First-principles data

| formula | method | modulus of rigidity (G) [GPa] | modulus of elasticity in tension [GPa] | measured |
|---|---|---|---|---|
| chalcopyrite-type LiPN2 | DFT (r2SCAN) | 107.3 | 258 | - |
| quadruple perovskite CaCu3Ti4O12 | DFT (r2SCAN) | 123 | 312 | Young's modulus = 256 GPa (powder, instrumented indentation) |